Simulation summary

Crystal  Space group  System  Theory  Result  experiment
Tl4Ca3O9  C2/m  temperature: 300  self-consistent phonons (a learned potential corrected by r2SCAN+rVV10, on DFT's structure as the potential relaxed it when warm)  static frequency of the softest supercell mode at 300 K from SCPH with an r2SCAN-corrected MLIP 28 cm-1; static frequency of the softest cell-doubling mode at 300 K (SCPH, r2SCAN-corrected potential) 44 cm-1; lowest static optical phonon frequency at Γ (SCPH, r²SCAN-corrected potential, 300 K) 28 cm-1; static frequency of the lowest zone-center optical phonon, if polar, at 300 K (SCPH, r2SCAN-corrected potential) 28 cm-1; anharmonicity score σ^A at 300 K from SCPH using an r2SCAN+rVV10-corrected MLIP 0.26; volume at 300 K from SCPH with an r2SCAN-corrected machine-learned potential 13.96 Å³/atom  -
Pd6BH2  C2/m  temperature: 300  self-consistent phonons (a learned potential corrected by r2SCAN, on DFT's structure as the potential relaxed it when warm)  static frequency of the softest supercell mode at 300 K from SCPH with an r2SCAN-corrected MLIP 39 cm-1; static frequency of the softest cell-doubling mode at 300 K (SCPH, r2SCAN-corrected potential) 43 cm-1; lowest static optical phonon frequency at Γ (SCPH, r²SCAN-corrected potential, 300 K) 86 cm-1; anharmonicity measure σ including zero-point motion at 300 K from SCPH with an r2SCAN-corrected potential 0.62; volume at 300 K from SCPH with an r2SCAN-corrected machine-learned potential 11.62 Å³/atom; SCPH lattice vibrational free energy at 300 K (r2SCAN-corrected machine-learned force field) -0.6 meV per atom  -
PtGeSe  Pca21  temperature: 300  self-consistent phonons (a learned potential corrected by r2SCAN+rVV10, on DFT's structure as the potential relaxed it when warm)  static frequency of the softest supercell mode at 300 K from SCPH with an r2SCAN-corrected MLIP 60 cm-1; static frequency of the softest cell-doubling mode at 300 K (SCPH, r2SCAN-corrected potential) 60 cm-1; lowest static optical phonon frequency at Γ (SCPH, r²SCAN-corrected potential, 300 K) 99 cm-1; static frequency of the lowest zone-center optical phonon, if polar, at 300 K (SCPH, r2SCAN-corrected potential) 99 cm-1; anharmonicity score σ^A at 300 K from SCPH using an r2SCAN+rVV10-corrected MLIP 0.15; volume at 300 K from SCPH with an r2SCAN-corrected machine-learned potential 18.50 Å³/atom  volume 18.24 Å³/atom (diffraction)
Ge4SbPTe4  No. 160  temperature: 300  self-consistent phonons (a learned potential corrected by r2SCAN+rVV10, on DFT's structure as the potential relaxed it when warm)  static frequency of the softest supercell mode at 300 K from SCPH with an r2SCAN-corrected MLIP 16 cm-1; static frequency of the softest cell-doubling mode at 300 K (SCPH, r2SCAN-corrected potential) 16 cm-1; lowest static optical phonon frequency at Γ (SCPH, r²SCAN-corrected potential, 300 K) 33 cm-1; static frequency of the lowest zone-center optical phonon, if polar, at 300 K (SCPH, r2SCAN-corrected potential) 33 cm-1; volume at 300 K from SCPH with an r2SCAN-corrected machine-learned potential 26.72 Å³/atom; SCPH lattice vibrational free energy at 300 K (r2SCAN-corrected machine-learned force field) -52.8 meV per atom  -
NaSrCu2Sb2  No. 164  temperature: 300  self-consistent phonons (a learned potential corrected by r2SCAN+rVV10, on DFT's structure as the potential relaxed it when warm)  static frequency of the softest supercell mode at 300 K from SCPH with an r2SCAN-corrected MLIP 27 cm-1; static frequency of the softest cell-doubling mode at 300 K (SCPH, r2SCAN-corrected potential) 27 cm-1; lowest static optical phonon frequency at Γ (SCPH, r²SCAN-corrected potential, 300 K) 54 cm-1; anharmonicity measure σ including zero-point motion at 300 K from SCPH with an r2SCAN-corrected potential 0.24; volume at 300 K from SCPH with an r2SCAN-corrected machine-learned potential 25.09 Å³/atom; SCPH lattice vibrational free energy at 300 K (r2SCAN-corrected machine-learned force field) -47.1 meV per atom  -
Mg8CuAg7Sb8  C2  temperature: 300  self-consistent phonons (a learned potential corrected by r2SCAN+rVV10, on DFT's structure as the potential relaxed it when warm)  static frequency of the softest supercell mode at 300 K from SCPH with an r2SCAN-corrected MLIP 22 cm-1; static frequency of the softest cell-doubling mode at 300 K (SCPH, r2SCAN-corrected potential) 22 cm-1; lowest static optical phonon frequency at Γ (SCPH, r²SCAN-corrected potential, 300 K) 22 cm-1; static frequency of the lowest zone-center optical phonon, if polar, at 300 K (SCPH, r2SCAN-corrected potential) 22 cm-1; anharmonicity measure σ including zero-point motion at 300 K from SCPH with an r2SCAN-corrected potential 0.31; volume at 300 K from SCPH with an r2SCAN-corrected machine-learned potential 22.13 Å³/atom  -
Tl2ScInS4  P-3m1  temperature: 300  self-consistent phonons (a learned potential corrected by r2SCAN+rVV10, on DFT's structure as the potential relaxed it when warm)  static frequency of the softest supercell mode at 300 K from SCPH with an r2SCAN-corrected MLIP 20 cm-1; static frequency of the softest cell-doubling mode at 300 K (SCPH, r2SCAN-corrected potential) 20 cm-1; lowest static optical phonon frequency at Γ (SCPH, r²SCAN-corrected potential, 300 K) 33 cm-1; anharmonicity score σ^A at 300 K from SCPH using an r2SCAN+rVV10-corrected MLIP 0.26; volume at 300 K from SCPH with an r2SCAN-corrected machine-learned potential 23.65 Å³/atom; SCPH lattice vibrational free energy at 300 K (r2SCAN-corrected machine-learned force field) -35.9 meV per atom  -
ordered Mg0.5Cd0.5I2  No. 82  temperature: 300  self-consistent phonons (a learned potential corrected by r2SCAN+rVV10, on DFT's structure as the potential relaxed it when warm)  static frequency of the softest supercell mode at 300 K from SCPH with an r2SCAN-corrected MLIP 16 cm-1; static frequency of the softest cell-doubling mode at 300 K (SCPH, r2SCAN-corrected potential) 22 cm-1; lowest static optical phonon frequency at Γ (SCPH, r²SCAN-corrected potential, 300 K) 38 cm-1; static frequency of the lowest zone-center optical phonon, if polar, at 300 K (SCPH, r2SCAN-corrected potential) 38 cm-1; anharmonicity score σ^A at 300 K from SCPH using an r2SCAN+rVV10-corrected MLIP 0.30; SCPH lattice vibrational free energy at 300 K (r2SCAN-corrected machine-learned force field) -76.4 meV per atom  -